First-principles data

wurtzite ZnS (P63mc); PBEsol+D3; theoretical smallest direct gap 2.162 eV; vs experiment: band gap = 3.91 eV (2H, 2 K, gap at Gamma)
NaN3 (R-3m); DFT-PBEsol; volume 14.6 Å³ per atom
gallium phosphide; DFT (r2SCAN); volume 20.3 Å³ per atom; vs experiment: volume = 20.24 Å³/atom (diffraction)
hexagonal tantalum diboride; DFT-PBE; volume 9.2 Å³ per atom; vs experiment: volume = 8.98 Å³/atom (diffraction)
IrPtNiAl3 (P4mm); SevenNet-l3i5 (machine-learned potential); lowest optical phonon at the zone centre (negative if imaginary) 38.60 cm⁻¹
Ca2N (R-3m), at 3 GPa; MACE-MPA-0 (machine-learned potential); volume 21.6 Å³ per atom; vs experiment: Ca2N (R-3m) at ambient pressure: volume = 24.02 Å³/atom (298 K, diffraction)
hcp Mg (P63/mmc), +3% biaxial strain in the (10-10) plane; PBE+rVV10L (remark: without LO-TO splitting); highest zone-center phonon 228 cm⁻¹; vs experiment: unstrained Mg (hcp, P63/mmc): highest zone-centre phonon = 7.23 THz (290 K, Γ3+ mode, from force-constant fit to measured phonon data)
cesium silver antimony chloride double perovskite, at 4 GPa; HSE06@PBE; theoretical band gap 2.01 eV
calcium oxide, +1.6% uniaxial strain along [111]; DFT (LDA); hole mass (harmonic mean over directions) 0.824 m_e
HgF2 (Fm-3m); DFT (LDA); theoretical smallest direct gap 0.574 eV
Ca3NSb (Pm-3m); DFT-PBE; volume 23.2 Å³ per atom; vs experiment: volume = 22.87 Å³/atom (diffraction)
Nb2Zr2CN (P4mm); RPBE; density of states within about 0.2 eV of the Fermi level 0.676 states/eV per atom
Rb2Sb2Al2O7 (P-3m1); DFT-PBEsol; lowest optical phonon at the zone centre (negative if imaginary) 39.06 cm⁻¹
calcium zinc arsenide (CaZn2As2) (P-3m1); DFT-PBEsol; bulk modulus 64 GPa
osmium dioxide (P4_2/mnm), at 2.5 GPa; DFT-PBEsol; elastic constant C33 712.1 GPa; elastic constant C44 102.4 GPa; Poisson's ratio (Hill average) 0.372
B2 MgLa (Pm-3m), -2% uniaxial strain along [001]; DFT (r2SCAN); volume 31.4 Å³ per atom; vs experiment: unstrained MgLa (Pm-3m): volume = 31.17 Å³/atom (diffraction)
sudburyite (palladium antimonide); DFT-PBE; density of states within about 0.2 eV of the Fermi level 0.449 states/eV per atom; mean Fermi velocity 8.198 10⁵ m/s
AlBP2 (P3m1), +1.5% uniaxial strain along [1-100]; hybrid DFT (HSE06); theoretical band gap 1.03 eV
TiHfCP (P3m1); DFT-PBEsol; resistivity times mean free path, ρλ (mean over directions) 12.65 10⁻¹⁶ Ω m²; resistivity times mean free path, ρλ (in the basal plane) 11.38 10⁻¹⁶ Ω m²; resistivity times mean free path, ρλ (along c) 16.30 10⁻¹⁶ Ω m²; Poisson's ratio (Hill average) 0.346; longitudinal speed of sound in a polycrystal 5.697 km/s; transverse speed of sound in a polycrystal 2.762 km/s
B1 niobium carbide, +1.2% uniaxial strain along [110]; DFT-PBEsol; density of states within about 0.2 eV of the Fermi level 0.365 states/eV per atom; mean Fermi velocity 8.067 10⁵ m/s; Drude plasma energy (mean over directions) 7.557 eV; resistivity times mean free path, ρλ (mean over directions) 7.078 10⁻¹⁶ Ω m²; energy relative to the unstrained cell 2.480 meV/atom; uniaxial stress, positive in tension 5.868 GPa
ordered Sc0.5In0.5N (P4/mmm), +1.8% shear strain between [001] and [110]; PET-OMAD-S (machine-learned potential); energy relative to the unstrained cell 1.485 meV/atom; shear stress 2.179 GPa
In2NAs (P-4m2); DFT-PBEsol; lowest optical phonon at the zone centre (negative if imaginary) 71.85 cm⁻¹
cristobalite-type BPO4 (I-4), +2% biaxial strain in the (100) plane; HSE06@PBE; theoretical band gap 9.30 eV
fluorite calcium fluoride; DFT-PBEsol; density 3.245 g/cm³; mean distance to the nearest neighbour 2.350 Å; lattice constant a 5.426 Å; mean distance from the Ca site to its 8 nearest neighbours 2.350 Å; vs experiment: density = 3.18 g/cm³ (cubic, 293 K), a = 5.45 Å